Simulation summary

TiCo2Pt (space group P4/mmm), -1.5% biaxial strain in the (001) plane
functional: EAM (force field)
remark: doubtful: it relaxed to a cell whose proportions differ from the given one's by over 8%
cell volume per atom: 13.3 A^3/atom

tetragonal NbNi2Zn3 (space group P4/mmm, tetragonal)
functional: HSE12s
cell volume per atom: 13.2 A^3/atom

monoclinic Y4Te3Se2S2 (space group C2, monoclinic)
functional: DFT-LDA
cell volume per atom: 26.9 A^3/atom

rhombohedral Hf2Ta3Pt (space group R-3m, rhombohedral)
functional: DFT (PBEsol)
cell volume per atom: 18.7 A^3/atom

RhPSe (space group P213)
functional: r2SCAN meta-GGA
cell volume per atom: 16.5 A^3/atom

orthorhombic TaNbWC3 (space group Fmm2, orthorhombic)
functional: r²SCAN+rVV10
cell volume per atom: 10.8 A^3/atom

tetragonal YCuInGa4 (space group P4/mmm, tetragonal)
functional: r2SCAN meta-GGA
cell volume per atom: 18.9 A^3/atom

rhombohedral Bi2Se3 (space group R-3c, rhombohedral)
functional: r2SCAN meta-GGA
cell volume per atom: 31.5 A^3/atom
expt.: Bi2Se3 (R-3m): volume 28.38 Å³/atom (diffraction)

monoclinic GdLaON (space group P2/m, monoclinic)
functional: DFT (PBEsol)
cell volume per atom: 15.8 A^3/atom

BaSrAgBi (space group F-43m), +3% biaxial strain in the (111) plane
functional: PET-OMAD-S (machine-learned potential)
cell volume per atom: 34.8 A^3/atom

tetragonal In2GaNAs2 (space group I-4m2, tetragonal)
functional: DFT (PBEsol)
cell volume per atom: 21.6 A^3/atom

InAuO2 (space group P63/mmc)
functional: DFT-LDA
cell volume per atom: 14.2 A^3/atom